PBE predicts that CrGa4 (C2/m) (+2% biaxial strain in the (001) plane) has a N(E) within ~0.4 eV of E_F of 0.499 states/eV per atom, a largest atomic spin magnetic moment of 2.587 μ_B, an energy relative to the unstrained structure of 3.958 meV atom⁻¹ and a mean biaxial stress (tension positive) of 1.936 GPa.
LDA gives Ba2 Bi1 O6 Ta1 (I4/m) (+1.2% uniaxial strain along [001]) an average Poisson strain of -0.357 %.
PBEsol gives β-Sn3N4 (P63/m) (+1% biaxial strain in the (0001) plane) a cell volume per atom of 16.8 A^3/atom.
PET-OMat-S (machine-learned potential) predicts that krutaite (CuSe2) has a cell volume per atom of 19.4 A^3/atom. Measurements on CuSe2 (Pnnm) find a volume of 19.43 Å³/atom (diffraction).
PBE predicts that B1 P1 (P63/mmc) has a N(E) within ~0.2 eV of E_F of 0.269 states/eV per atom and a Fermi velocity averaged over the Fermi surface of 10.47 10⁵ m/s.
rSCAN predicts that Al1 B3 N4 (Imm2) has a theoretical energy band gap of 2.82 eV.
PET-OMat-S (machine-learned potential) predicts that AlB2-type HfB2 (-1.5% uniaxial strain along [0001]) has a cell volume per atom of 9.9 A^3/atom. In the lab, unstrained HfB2 (P6/mmm) shows a volume of 9.90 Å³/atom (diffraction).
PBEsol gives Ge1 O6 Si2 (C222) (+0.8% biaxial strain in the (001) plane) an a of 5.184 Å, a b of 9.119 Å, a lattice parameter c of 5.613 Å, a mass density of 2.813 g/cm^3, an average nearest-neighbor distance ⟨d_NN⟩ of 1.632 Å and a shortest Ge nearest-neighbour distance of 1.733 Å.